Calculated properties

Formula & Space group & System & observed & Method & Remark & Top optical phonon [cm⁻¹] \\
\hline
wurtzite AlSb & P6$_{3}$mc, hexagonal & under biaxial strain of -1.5% in the (0001) plane & unstrained AlSb (F-43m): highest zone-centre phonon = 319 cm⁻¹ (infrared reststrahlen reflectivity) & PBEsol & without LO-TO splitting & 325 \\
zinc-blende HfC & F-43m & +1.2% uniaxial strain along [111] & - & SevenNet-l3i5+D3(BJ) (machine-learned potential) & without LO-TO splitting & 484 \\